crystal & space group & case & theory & remark & highest Γ-point phonon frequency [1/cm] & lab value \\
\hline
4H-Si & - & - & DFT (PBEsol) & without LO-TO splitting & 506 & Si (diamond, Fd-3m): highest zone-centre phonon 519.5 cm⁻¹ (Raman) \\
Sr2TiPbO6 & I4/m & - & MACE-MPA-0 (machine-learned potential) & without LO-TO splitting & 704 & - \\
HfSnS2Se2 & P2/m & - & PBE+D3(BJ) & without LO-TO splitting & 307 & - \\
Na2AlBZrO6 & R3m & - & MACE-MPA-0 (machine-learned potential) & without LO-TO splitting & 1099 & - \\
Mg3Al2S6 & R3 & - & SevenNet-l3i5 (machine-learned potential) & without LO-TO splitting & 418 & - \\
VIrSi & F-43m & - & DFT (PBEsol) & without LO-TO splitting & 318 & - \\
LiCuFBr & P3m1 & - & DFT (PBEsol) & without LO-TO splitting & 515 & - \\
YPtBi & F-43m & (111)-plane biaxial strain: -1.5% & DFT-LDA & without LO-TO splitting & 179 & - \\
Ni3Au5 & P4mm & - & PET-OMat-S (machine-learned potential) & without LO-TO splitting & 230 & - \\
gamma-GaSe & R3m & - & PBE+D3(BJ) & without LO-TO splitting & 303 & highest zone-centre phonon 307.4 cm⁻¹ (γ, single crystal, 298 K, A1 mode, Raman scattering) \\
CdCl2-type NiCl2 & R-3m & - & DFT-LDA & without LO-TO splitting & 277 & - \\
GaAlP2 & R3m & strained +3.6% in shear between [0001] and [1-100] & PET-OMat-S (machine-learned potential) & without LO-TO splitting & 441 & - \\
B1 HfN & - & - & DFT (PBEsol) & without LO-TO splitting & 511 & - \\
hexagonal VB2 & - & uniaxially strained by +1.6% along [1-100] & DFT (r2SCAN) & without LO-TO splitting & 917 & - \\
CdZnO2 & P3m1 & - & PBE+U & without LO-TO splitting & 525 & - \\
K2SiF6 & Fm-3m & (111)-plane biaxial strain: +1% & DFT-LDA & without LO-TO splitting & 746 & unstrained K2SiF6 (cubic, Fm-3m): highest zone-centre phonon 722 cm⁻¹ (powder, infrared and INS) \\
Mg3ZnSe4 & P-6m2 & - & DFT (PBEsol) & without LO-TO splitting & 293 & - \\
Sn2GeSiS8 & Pmmm & - & SevenNet-0 (machine-learned potential) & doubtful: it relaxed to a cell whose proportions differ from the given one's by over 8%; without LO-TO splitting & 504 & - \\
GaBP2 & P3m1 & (0001)-plane biaxial strain: +1.6% & DFT (PBEsol) & without LO-TO splitting & 702 & - \\
WMoS2Se2 & P-6m2 & (0001)-plane biaxial strain: -3% & PBE+D3(BJ) & without LO-TO splitting & 469 & - \\
ThSn & Pm-3m & - & DFT (PBEsol) & without LO-TO splitting & 117 & - \\
delta-AuSn & P63/mmc & uniaxially strained by +2% along [11-20] & DFT (r2SCAN) & without LO-TO splitting & 155 & - \\
orthorhombic MgSiN2 & Pna21 & +2.4% biaxial strain in the (010) plane & DFT (PBEsol) & without LO-TO splitting & 917 & unstrained MgSiN2 (wurtzite-derived orthorhombic, Pna21): highest zone-centre phonon 1026 cm⁻¹ (powder, Raman) \\
Al2Nb & P6/mmm & lattice parameters set to Al2Mo values & DFT (PBEsol) & without LO-TO splitting & 424 & - \\